Simulation summary

ZnCaO2 (110) surface (space group Pna21, orthorhombic), terminated by Ca over O and Zn, from the bulk band edges by r²SCAN => electron affinity 2.05 eV
CeRu4P12 (space group Im-3), (211) surface, ending in half a plane of P over P, P, P and Ru2P2, from the bulk band edges by r²SCAN => electron affinity 4.79 eV
Al2WO6 (space group P42/mnm), (001) surface, ending in AlO2 over WO2, from the bulk band edges by r²SCAN => electron affinity 3.62 eV
antipolar orthorhombic HfO2 (001) surface, terminated by O over O and Hf, from the bulk band edges by HSE06 => electron affinity 3.16 eV; vs experiment: HfO2 (phase not stated): electron affinity = 2.5 eV
rhombohedral BiFeO3 (space group R3c), (11-20) surface, ending in O over O and O, from the bulk band edges by HSE06 => electron affinity 3.86 eV
ScCu2O4 (101) surface (space group I41/a, tetragonal), terminated by O over O and 3 Cu, from the bulk band edges by HSE06 => electron affinity 6.40 eV
W3MoSe8 (space group P-6m2), (0001) surface, ending in Se over Mo, from the bulk band edges by HSE06 => electron affinity 3.81 eV
MgBa2H6 (01-11) surface (space group P-3m1, trigonal), terminated by 2 H over H, from the bulk band edges by HSE06 => electron affinity 1.49 eV
SrBa3S4 (001) surface (space group P4/mmm, tetragonal), terminated by BaS over BaS and BaS, from the bulk band edges by HSE06 => electron affinity 1.74 eV
ZnHg2Te3 (010) surface (space group Cc, monoclinic), terminated by HgZnTe over Te, from the bulk band edges by HSE06 => electron affinity 4.71 eV
monoclinic CsSnCl3 (space group P21/c), (001) surface, ending in Cl over Sn, from the bulk band edges by r2SCAN+rVV10 => electron affinity 3.11 eV; vs experiment: CsSnCl3 (Pm-3m): electron affinity = 3.47 eV (film, IPES aligned with DFT DOS)
Mg5CaAs4 (10-12) surface (space group P-3m1, trigonal), terminated by Mg over Mg and As, from the bulk band edges by r²SCAN => electron affinity 2.29 eV
PdAg2F6 (001) surface (space group P42/mnm, tetragonal), terminated by Ag over 2 F, from the bulk band edges by HSE06 => electron affinity 5.02 eV
Au3F8 (10-1) surface (space group P21/c, monoclinic), terminated by F over AuF2, from the bulk band edges by r2SCAN+rVV10 => electron affinity 6.41 eV
Cd3MgSe4 (110) surface (space group P-43m, cubic), terminated by MgCdSe2 over Cd2Se2, from the bulk band edges by HSE06 => electron affinity 4.38 eV
CdK4Cl6 (01-12) surface (space group R-3c, rhombohedral), terminated by half a plane of K over Cl, from the bulk band edges by HSE06 => electron affinity 0.39 eV